Task: estimate the revTPSS result for Pb$_{3}$GeS$_{2}$SeTe (I4mm) (remark: doubtful: it includes the strain energy of another functional's geometry).
Answer: formation energy from the elements -0.38 eV/atom

Task: estimate the GGA-PBEsol result for Sn$_{2}$MnZr$_{4}$Hf$_{2}$ (Amm2).
Answer: K$_{0}$ 117 GPa

Q: What does GFN1-xTB (tight binding) give for Ag$_{7}$Ge (Fm$\bar{3}$m)?
A: The volume per atom is 18.7 Å³ per atom.

Q: What does LAK give for Rb2Ag2ZrSe4 (C222) (at 1 GPa)?
A: The photon energy at which the absorption coefficient reaches 10 μm⁻¹ is 3.031 eV, the spectral reflectance at 589 nm is 18.70 %, the optical constant n at 589 nm is 2.524, the extinction coefficient at 589 nm is 0.000, the optical constant n at 193 nm is 1.862 and the extinction coefficient at 193 nm is 1.044.

Q: What does r²SCAN+D3(BJ) give for C$_{7}$H$_{5}$As (Pc)?
A: The electron effective mass m* is 1.97 mₑ.

Task: estimate the PET-OMAD-S (machine-learned potential) result for rock-salt scandium nitride (Fm$\bar{3}$m) (biaxial ε$_{∥}$ = +0.75%, (110) plane).
Answer: volume per atom 11.3 Å³ per atom
In experiments on unstrained ScN (Fm-3m), the volume is 11.39 Å³/atom (diffraction).

Task: estimate the r²SCAN result for Ni3P2 (P-4m2).
Answer: electronic density of states near the Fermi level (within about 0.2 eV) 0.712 states/eV per atom

Q: What does r²SCAN+rVV10 give for MoO$_{3}$ (molybdenum trioxide) (Cmcm) (uniaxial strain ∥ [100]: +2%, transverse dimensions constant)?
A: The average distance from each atom to its closest neighbor is 1.801 Å, the shortest O nearest-neighbour distance is 1.668 Å and the longest O–X distance (X = first-shell neighbor) is 1.938 Å.